DFT results

When NbMo<sub>5</sub> (P-3m1) is calculated with PET-OMAD-S (machine-learned potential), the average volume per atom is 16 A^3/atom. We ran rev-vdW-DF2 on InGaTeS (Pm) (Pm-ordered, unlike-pair fraction 100%) and found that its average volume per atom is 29 A^3/atom. In experiments on C4H3N3 (Pc), the volume is 10.74 Å³/atom (158 K, diffraction). When C4H3N3 (Pc) is calculated with r2SCAN+D3(BJ), the average volume per atom is 10 A^3/atom. When Sr<sub>2</sub>Ag<sub>4</sub>Si<sub>3</sub> (I-4m2) is calculated with PET-OMat-S (machine-learned potential), the average volume per atom is 23 A^3/atom.